{"compound": "diamond cubic silicon", "method": "DFT (LDA)", "volume [A^3/atom]": 19.6, "experiment": "volume = 20.02 Å³/atom (diffraction)"}
{"compound": "Ga2BAsSb2", "space_group": "No. 44", "method": "DFT-PBEsol", "volume [A^3/atom]": 22.8}
{"compound": "α-cristobalite silica", "method": "non-SCC DFTB (tight binding)", "volume [A^3/atom]": 13.5, "experiment": "volume = 14.27 Å³/atom (diffraction)"}
{"compound": "GaIn3SbP3", "space_group": "No. 160", "method": "DFT-r2SCAN", "volume [A^3/atom]": 26.4}